Simulation summary

| Crystal | Space group | System | Functional | Remark | Result | measured |
|---|---|---|---|---|---|---|
| PdNi6 | R-3 | - | MACE-MPA-0 (machine-learned potential) | - | lowest optical phonon at the zone centre (negative if imaginary) 141.3 cm⁻¹ | - |
| wurtzite CuI | P63mc | - | PBE | without LO-TO splitting | highest zone-center phonon frequency 136 cm⁻¹ | CuI (F-43m): highest zone-centre phonon = 133 cm⁻¹ (single crystal, 80 K, Raman) |
| YSc4N5 | Immm | -3% biaxial strain in the (100) plane | LAK | - | energy relative to the unstrained cell 35.03 meV/atom; mean in-plane stress, positive in tension -15.48 GPa | - |
| Ga3P2As | P3m1 | - | GLLB-SC | - | hole mass (harmonic mean over directions) 0.201 m_e | - |